DFT results

Compound  Space group  lab value  Method  V/N [Å^3/atom]
Ga₂Al₂NP₃  Cm, #8  -  MACE-MPA-0 (machine-learned potential)  18.6
CuGeO₃  P2₁/c, #14  CuGeO3 (Pmma): volume 11.98 Å³/atom (diffraction)  SevenNet-l3i5 (machine-learned potential)  10.7
RbCuF₃  I4/mcm, #140  -  hybrid DFT (HSE06)  15.1
Zn7S3Se4  Imm2  -  DFT-PBEsol  21.0
Ta5Ge  Cmmm  -  DFT-PBEsol  17.2
CaTiF₆  C2/m, #12  CaTiF6 (R-3m): volume 16.99 Å³/atom (diffraction)  SevenNet-l3i5 (machine-learned potential)  18.1
Ca₃NiAl₃Si₂  P6̄2m, #189  -  DFT-PBEsol  19.1
CdZnS₂  Pmc2₁, #26  -  DFT (r2SCAN)  22.3
W₅Ag₂  C2/m, #12  -  EAM (force field)  16.7
Mn₂FePtNi₄  Cmmm, #65  -  r²SCAN+rVV10  12.1
Y2Sc6SbAs7  Imm2  -  SevenNet-l3i5 (machine-learned potential)  22.4
MgAuZn2  I-4m2  -  DFT-PBEsol  15.7
1T''-VTe₂  C2/m, #12  -  rev-vdW-DF2  24.2
Cu₃AgHg₂Si₂S₈  P1, #1  -  PET-OMat-S (machine-learned potential)  20.4
Zr₂S₃OI₄  P1, #1  -  SevenNet-l3i5+D3(BJ) (machine-learned potential)  28.7
MgZnC₂N₄  I2₁2₁2₁, #24  -  hybrid DFT (HSE06)  13.8